Calculated properties

HSE06 predicts that Au2In6Sn (10-10) (#164) (16.1 Å thick) has a computed VBM–CBM gap of 0.00 eV.

rMS-RPBEl gives Sr4Mg5La (101) (#123) (12.0 Å thick) a computed VBM–CBM gap of 0.00 eV.

HSE06 gives Pd5AuIn6 (001) (#10) (14.0 Å thick) a computed VBM–CBM gap of 0.00 eV.

TM predicts that the (10-11) surface of BaGa2Ge2 (P-3m1) (10.0 Å film) has a computed VBM–CBM gap of 0.00 eV.

HSE06 predicts that Sc3O (11-20) (#182) (11.1 Å thick) has a computed VBM–CBM gap of 0.00 eV.

r2SCAN predicts that Rh2CuAl (#225) has a computed VBM–CBM gap of 0.00 eV.

HSE12s predicts that Y3ZnGa2 (110) (#123) (7.4 Å thick) has a computed VBM–CBM gap of 0.00 eV.

HSE06 gives the (010) surface of PdZn5 (Cmmm) (17.3 Å film) a computed VBM–CBM gap of 0.00 eV.

r2SCAN gives PbAl2ZrO6 (10-10) (#164) (6.0 Å thick) a computed VBM–CBM gap of 2.40 eV.

HISS predicts that BaScAuSe3 (010) (#11) (10.2 Å thick) has a computed VBM–CBM gap of 2.17 eV.

HSE06 predicts that SrSn4 (110) (#63) (9.1 Å thick) has a computed VBM–CBM gap of 0.00 eV. In experiments on bulk SrSn4 (Cmcm), the band gap is 0 eV (a metal, no gap).

HSE06 gives BaIn2Ga (010) (#38) (7.6 Å thick) a computed VBM–CBM gap of 0.00 eV.